mBEEF gives GaY2ScN4 (space group Cm) a volume of 13 Å³/atom. PBEsol gives FePdP (space group P4/nmm) an elastic constant C33 of 353.3 GPa, an elastic constant C44 of 37.52 GPa, a largest spin moment on one atom of 0.000 μB, a Poisson's ratio (Hill average) of 0.367, a longitudinal speed of sound in a polycrystal of 5.756 km/s and a transverse speed of sound in a polycrystal of 2.637 km/s. SevenNet-l3i5 (machine-learned potential) predicts that Y3Sc2Ga2N7 (space group I4/mmm) has a volume of 13 Å³/atom. r2SCAN gives ScIn4N5 (space group I-4m2) a mean electron effective mass of 0.11 m_e. r2SCAN predicts that HgMgSe2 (space group Pmc2_1) (+3.6% biaxial strain in (001), no Poisson relaxation) has an energy relative to the unstrained cell of 23.36 meV/atom and a mean in-plane stress, positive in tension of 3.459 GPa. LC-ωPBE gives ZnTiIrGa (space group F-43m) (on the lattice of MgTiIrGa) a calculated smallest direct gap of 5.187 eV. PBEsol predicts that La3YO (space group Pm-3m) has a phonon-limited resistivity at 300 K of 30 μΩ cm. r2SCAN gives Li2Mg2TlGaO6 (space group C2) a shortest distance from Li to its first shell of neighbours of 2.078 Å and a longest distance from Li to its first shell of neighbours of 2.325 Å. r2SCAN gives LaAgZnAl2 (space group Imm2) a phonon-limited resistivity at 300 K of 20 μΩ cm. PET-MAD-S 1.6 (machine-learned potential) predicts that B5N3As2 (space group Imm2) has a formation energy of -0.3 eV/atom. vdW-DF3-opt1 predicts that KTlO (space group R-3m) has a volume of 23 Å³/atom. As measured, KTlO (C2/m) has a volume of 23.41 Å³/atom (diffraction). PBEsol gives BaSc2La (space group P4/mmm) (remark: without LO-TO splitting) a highest zone-center phonon frequency of 165 cm-1.